Computed values

tetragonal CaTiO3 (space group I4/mcm), -0.75% uniaxial strain along [110] by HSE06 → theoretical band-gap energy 3.86 eV; vs expt.: unstrained CaTiO3 (Pnma): band gap = 3.6 eV (approximate)
CoGe2 (space group I4/mmm) by vdW-DF3-opt2 → theoretical band-gap energy 0.00 eV; vs expt.: CoGe2 (phase not stated): band gap = 0 eV (metallic, no gap)
MgMnCoPt intermetallic (space group F-43m), fixed MgMnRhPt cell by rMS-RPBEl → theoretical band-gap energy 0.00 eV
bismuth(III) telluride (Bi2Te3) (space group C2/m) by r2SCAN+D3(BJ) → theoretical band-gap energy 0.89 eV; vs expt.: Bi2Te3 (rhombohedral tetradymite, R-3m): band gap = 0.13 eV (earlier experiments)
NbVCo6 intermetallic (space group P-6m2) by PBEsol → theoretical band-gap energy 0.00 eV
hexagonal niobium diboride, biaxially strained by +1.2% in the (10-10) plane by WC → theoretical band-gap energy 0.00 eV; vs expt.: unstrained NbB2 (P6/mmm): band gap = 0 eV (a metal, no gap)
Hg3S2Se (space group R3m), fixed Cd3S2Se cell by PBEsol → theoretical band-gap energy 0.00 eV
calcium nickel platinum oxide (Ca2NiPtO6) (space group P-3m1) by LDA+U → theoretical band-gap energy 1.18 eV